Task: estimate the r2SCAN result for dimorphite (tetraarsenic trisulfide).
Answer: lattice constant a 9.406 Å, lattice constant b 8.264 Å and lattice constant c 10.514 Å
Experiment gives As4S3 (Pnma) a = 9.12, b = 7.99, c = 10.1 Å (diffraction, on the paper's own axes).

Q: What does G0W0 and the Wannier-Mott model, for the lowest exciton, which may be dark or indirect give for Pb4Ga4GeS12 (P-42_1c, tetragonal) (at the r2SCAN geometry) (remark: with the binding by the Wannier–Mott model)?
A: The calculated optical gap is 3.21 eV.
As measured, it has a band gap of 2.35 eV (tetragonal, approximate).

Task: estimate the rev-vdW-DF2 result for LuFe2O4 (R-3m).
Answer: energy of formation -2.13 eV per atom

Task: estimate the HSE06+D3 result for K2Sn2S5 (C2/c, monoclinic).
Answer: calculated band gap 2.54 eV
Experiment gives K2Sn2S5 (C2/c) a band gap of 2.36 eV (monoclinic).

Task: estimate the optB86b-vdW result for orthorhombic beryllium silicon nitride.
Answer: bulk modulus 225 GPa

Task: estimate the r2SCAN+D3 result for nickel titanium austenite.
Answer: energy of formation -0.34 eV per atom
When TiNi (Pm-3m) is measured, the formation enthalpy is -15.9 kcal/mol (CsCl type, 298 K).

Task: estimate the HSE06 result for orthorhombic perovskite strontium metaplumbate.
Answer: volume 14.6 Å³ per atom
In experiments on it, the volume is 14.54 Å³/atom (diffraction).

Q: What does PBEsol give for gadolinium copper oxide (I4/mmm, tetragonal) (remark: in its own antiferromagnetic order)?
A: The net moment is 0.00 μB per atom.

Task: estimate the rVV10 result for chalcopyrite zinc silicon diphosphide (I-42d, tetragonal).
Answer: elastic constant C33 132 GPa, elastic constant C44 70.5 GPa and elastic constant C66 67.9 GPa

Task: estimate the r2SCAN+rVV10 with independent particles and HSE06's gap, where absorption reaches 1 per μm result for alpha-tin(II) sulfide (Pnma, orthorhombic) (at the r2SCAN+rVV10 geometry) (remark: by direct transitions alone, 0.38 eV above the indirect gap).
Answer: calculated optical gap 1.56 eV
Experimentally, it has a band gap of 1.1 eV.

Q: What does r2SCANh give for hexagonal Laves phase LaOs2?
A: The energy of formation is -0.05 eV per atom.

Q: What does B3LYP give for rock-salt PbSe (Fm-3m) (remark: of the electrons alone, at long wavelengths)?
A: The refractive index is 3.82 and the birefringence is 0.000.
Measurements on PbSe (Fm-3m) find a refractive index of 4.54 (NaCl-type, at 6000 nm).